BAlPSb (Pmm2, #25) by DFT-PBEsol → electronic DOS in a window of about ±0.4 eV centered on the Fermi energy 0.262 states/eV per atom, configurational energy (P4̄m2 ordering taken as zero) 0.742 meV/atom
Ba₃FeSn₂O₉ (P3̄m1, #164), +1.6% uniaxial strain along [11-20] by optPBE-vdW → electronic DOS in a window of about ±0.4 eV centered on the Fermi energy 0.142 states/eV per atom, degree of spin polarisation around E_F 36.61 %, maximum spin magnetic moment on a single atom 3.196 Bohr magnetons, elastic strain energy 1.782 meV/atom, σ (uniaxial, tension positive) 2.804 GPa
Ag₂CuAlSe₄ (I4̄, #82) by PET-MAD-S 1.6 (machine-learned potential) → formation energy per atom -0.4 eV per atom
Ba₂SrWSe₆ (C2/m, #12) by DFT-r2SCAN (remark: doubtful: the gap is so narrow that the bands may be inverted) → harmonic mean of the directional hole effective masses 0.326 m0
Mg₂PbCl₆ (P3̄1m, #162) by GLLB-SC (remark: doubtful) → harmonic mean of the directional hole effective masses 1.095 m0
YGaH₄F₂ (I4/mmm, #139) by DFT-HSE06 → calculated energy gap 3.3 eV
C4H5NO4S (P-1), +2% biaxial strain in the (100) plane, other dimensions held by r2SCAN+D3(BJ) → mean nearest-neighbour distance 1.205 Å, smallest first-neighbour distance of hydrogen 1.048 Å, first-shell H bond distance (max.) 1.093 Å
Si₅H₁₀N₂Te₂ (C2/c, #15), at 6 GPa by TPSSh → calculated energy gap 2.6 eV
YLuTi₂O₆ (P3̄m1, #164), on the lattice of YLuAl2O6 by DFT-r2SCAN → electronic DOS in a window of about ±0.2 eV centered on the Fermi energy 0.400 states/eV per atom, degree of spin polarisation around E_F 50.16 %, maximum spin magnetic moment on a single atom 0.166 Bohr magnetons
Pb₃Cd₂S₅ (I4/mmm, #139) by HISS+SOC → calculated E_g (direct) 0.885 eV, harmonic mean of the directional hole effective masses 0.213 m0
Pb₂H₇NS (Cc, #9) by r2SCAN+rVV10 → formation energy per atom -0.1 eV per atom
KRuF₆ (R3̄, #148) by DFT (LDA) → total magnetic moment per atom 0.4 Bohr magnetons per atom
C₅H₅ClIN (P2₁/m, #11), -2.25% uniaxial strain along [001] by r2SCAN-L → calculated energy gap 2.1 eV
Ru₂NiAl (Fm3̄m, #225), -1% biaxial strain in the (001) plane by PET-OMat-S (machine-learned potential) → atomic volume 13 Å³ per atom
SrSb₄O₆Br₂ (I4/mmm, #139), -1.5% biaxial strain in the (001) plane by rVV10 → atomic volume 18 Å³ per atom
Cs₄CdSc₂Cl₁₂ (R3̄m, #166), +2.25% shear strain between [11-20] and [1-100] by DFT-PBEsol → elastic strain energy 0.554 meV/atom, shear stress σ_s 0.272 GPa
Sc₄As₂PSe (P4/mmm, #123) by HISS → elastic stiffness coefficient c33 221.6 GPa, elastic stiffness coefficient c44 58.96 GPa, Hill-averaged Poisson ratio 0.216, v_L (polycrystal) 6.484 km/s, transverse acoustic velocity v_T in polycrystalline form 3.903 km/s, Debye temperature (elastic) 475.1 K
GeC (P63/mmc) by rev-vdW-DF2 → calculated energy gap 0.3 eV
CrB-type MnB, +0.8% biaxial strain in the (010) plane by DFT-PBEsol → atomic volume 8 Å³ per atom [measured: unstrained MnB (Pnma): volume 8.59 Å³/atom (300 K, diffraction)]
C₈H₆Se₂ (P2₁/c, #14) by rVV10 → atomic volume 12 Å³ per atom
rock-salt BaO (Fm-3m) by optPBE-vdW → shear modulus (VRH average) 36.71 GPa, Young's modulus E in the Hill approximation 93.97 GPa, elastic stiffness coefficient c11 124.3 GPa, elastic stiffness coefficient c12 44.59 GPa, elastic stiffness coefficient c44 34.75 GPa [measured: shear modulus 36.79 GPa (rock salt, 296 K, adiabatic, Hill average of single-crystal constants, ultrasonic pulse), C11 125.7 GPa (single crystal, 293 K, ultrasonic), C12 50 GPa, C44 34.4 GPa (cubic, single crystal, 298 K)]
PbRuO₃ (Pnma, #62), at 6 GPa by PBEsol+DMFT → largest paramagnetic-state d-shell local moment at long times 0.772 Bohr magnetons, maximum equal-time d-shell moment 1.664 Bohr magnetons, quasiparticle mass renormalization 1.798
MnFeV₃O₁₀ (C2/m, #12) by DFT-r2SCAN → maximum spin magnetic moment on a single atom 4.430 Bohr magnetons
pre-perovskite PbTiO₃ (I4/m, #87), at 15 GPa by DFT-r2SCAN → atomic volume 13 Å³ per atom [measured: PbTiO3 (I4/m) at ambient pressure: volume 14.65 Å³/atom (293 K, diffraction)]